Calculated properties

* VRuMn₂ (No. 123): PET-OMat-S (machine-learned potential) (remark: not the ground state) heat of formation -0.03 eV/atom
* In₂Au₄SbBi (No. 66): HSE06 computed band gap 0.00 eV
* Bi₁₂HfO₂₀ (No. 197): r²SCAN hole effective mass (harmonic mean over directions) 0.936 m₀
* Mn₅Co₆Ga (No. 65): PBEsol mean density of states in a window of roughly ±0.4 eV centred on EF 0.731 states/eV per atom, near-EF spin polarization 74.12 %, shear modulus (VRH average) 115.7 GPa, Hill Young's modulus EH 297.0 GPa, maximum spin magnetic moment on a single atom 2.761 μB, Voigt-Reuss-Hill Poisson ratio ν_VRH 0.283
* LiAg4Zn4 (I4/mmm): HISS volume per atom 15.8 Å³ per atom
* IrCoSi (No. 129): MACE-MPA-0 (machine-learned potential) volume per atom 12.3 Å³ per atom
* KNaPuCl₆ (No. 8): MACE-MPA-0 (machine-learned potential) volume per atom 33.8 Å³ per atom
* Co₂NiAl₃ (No. 123): r²SCAN heat of formation -0.57 eV/atom
* La₃RuPb (No. 221), keeping the La₃RuSn lattice: HSE06 computed band gap 0.00 eV
* Hf2In2C (R-3m), -1.5% biaxial strain in the (0001) plane: r2SCAN+SOC mean density of states in a window of roughly ±0.2 eV centred on EF 0.371 states/eV per atom
* Co₂Ni₃PtGe₆ (No. 6): r²SCAN average distance from the Ge site to its first coordination shell 2.598 Å
* K₂PdHg₂Cl₈ (No. 12), (100) biaxial strain, ε = +3%: CHGNet 0.3.0+D3(BJ) (machine-learned potential) (remark: doubtful: it relaxed to a cell whose proportions differ from the given one's by over 8%) energy difference ΔE with respect to the unstrained lattice 2.320 meV per atom, mean in-plane stress σ∥ (positive = tensile) 0.410 GPa
* rock-salt ZnS (Fm-3m), started as R-3m: r²SCAN (remark: doubtful: the gap is so narrow that the bands may be crossed or inverted) computed band gap 0.13 eV; vs lab value: ZnS (phase not stated): band gap = 3.8 eV (direct)
* InSeS (No. 12): rVV10 (remark: without LO-TO splitting) highest optical phonon frequency at Γ 291 cm^-1
* CdO (No. 194): r²SCAN calculated density 8.106 g/cm³, nearest-neighbor distance averaged over all atoms 2.364 Å, unit cell dimension a 3.244 Å, unit-cell parameter c 5.774 Å, average Cd-site bond length (6 nearest neighbors) 2.364 Å; vs lab value: CdO (Fm-3m): density = 8.1 g/cm³ (298 K)
* Bi₄S₂TeSeCl₄ (No. 8): rev-vdW-DF2 volume per atom 29.8 Å³ per atom
* ScIn₂SiO₂ (No. 15), at a pressure of 1 GPa: SOGGA11 mean density of states in a window of roughly ±0.4 eV centred on EF 0.288 states/eV per atom
* Sb2Te3 (R-3m): r2SCAN+D3(BJ) calculated density 6.614 g/cm³, nearest-neighbor distance averaged over all atoms 3.037 Å, unit cell dimension a 4.300 Å, unit-cell parameter c 58.93 Å, average Sb-site bond length (6 nearest neighbors) 3.076 Å; vs lab value: Sb2Te3 (tetradymite, R-3m): density = 6.44 g/cm³
* scheelite-type SrMoO₄, at a pressure of 8 GPa: HSE06 volume per atom 13.5 Å³ per atom; vs lab value: SrMoO4 (I41/a) at ambient pressure: volume = 14.64 Å³/atom (298 K, diffraction)
* EuNiSn₃ (No. 107): PBEsol (remark: doubtful: the average over energy may be far from the value at the Fermi level itself, and can even change the other way) mean density of states in a window of roughly ±0.2 eV centred on EF 0.588 states/eV per atom, near-EF spin polarization 42.10 %
* LaGa₂ (No. 191): PET-MAD-S 1.6 (machine-learned potential) lowest optical phonon frequency at Γ (imaginary shown as negative) -68.70 cm^-1
* YOI (No. 166): PET-OMAD-S+D3(BJ) (machine-learned potential) volume per atom 21.7 Å³ per atom
* Ca₂ZnO₃ (No. 164): PBEsol+D3(BJ) elastic Debye temperature θD 577.8 K
* wurtzite-stannite Cu₂MnGeSe₄: PBEsol computed band gap 0.00 eV; vs lab value: band gap = 1.48 eV
* diamond-cubic Ge (No. 227): GFN1-xTB (tight binding) empirically predicted hardness HV 5.024 GPa, longitudinal sound speed in the polycrystalline material 4.796 km/s, aggregate shear-wave velocity VS 2.593 km/s, elastic Debye temperature θD 297.2 K; vs lab value: microindentation hardness = 800 kgf/mm² (single crystal), longitudinal speed of sound = 5.32 km/s, transverse speed of sound = 3.1 km/s (293 K), Debye temperature = 374 K (pure)
* Pb₄MgS₃Se₂ (No. 107): r²SCAN volume per atom 26.4 Å³ per atom
* CoPtBr₆ (No. 12), non-spin-polarized: r2SCAN+rVV10 ΔE vs. the FM-initialized calculation 801.0 meV per Co atom
* ScTi₂BiO₆ (No. 107): HSE06 maximum spin magnetic moment on a single atom 0.849 μB
* Ni5Sn (R32), no spin: PBEsol volume per atom 11.8 Å³ per atom
* IrNi₄ (No. 71): PET-OMat-S (machine-learned potential) lowest optical phonon frequency at Γ (imaginary shown as negative) 101.3 cm^-1
* HfSn₂Se₆, freestanding sheet: HSE06 EA 5.43 eV
* Ga2Al3As4Sb (Imm2): GFN1-xTB (tight binding) volume per atom 23.4 Å³ per atom